With HSEsol, we obtain for AgIn26As26I (F-43m) a heat of formation of -0.30 eV per atom. Calculations on LiMg2Zn3Be3ScSe10 (Pm) with r2SCAN meta-GGA yield a net magnetization of 0.00 Bohr magnetons per atom. With r2SCAN, from the Fermi surface, we obtain for VRu<sub>3</sub>Ir<sub>2</sub> (#1) an average plasma frequency of 4.14 eV. Calculations on Ni<sub>3</sub>BeSi<sub>2</sub> (#164) with DFT (PBEsol) yield a shear modulus μ of 65 GPa and an elastic modulus (E) of 176 GPa. With r2SCAN meta-GGA, we obtain for MnPd<sub>15</sub>PS<sub>15</sub> (#1) (remark: the magnetic order is undecided) a maximum magnetic moment on an individual atom of 3.69 Bohr magnetons, a magnetization of 0.00 T and an energy of the lowest non-ferromagnetic order relative to the ferromagnetic state of -1 meV per magnetic atom. With r2SCAN meta-GGA, we obtain for BaBeHF<sub>3</sub> (#62) a net magnetization of 0.00 Bohr magnetons per atom. With r2SCAN meta-GGA, we obtain for Zr<sub>3</sub>Ni<sub>5</sub>Pd<sub>4</sub> (#12) a theoretical density of 9.59 g/cm³, a formation energy ΔE<sub>cp</sub> relative to the most competing phases of 54 meV/atom, an atomization energy per atom of 5.30 eV per atom and a Fermi-level density of states of 0.32 per eV per atom. Calculations on 2H-Si with HSE06 with spin-orbit coupling yield a calculated energy band gap of 0.95 eV. Measurements on Si (P63/mmc) find a band gap of 1.2 eV (4-layer polytype, optical transmission).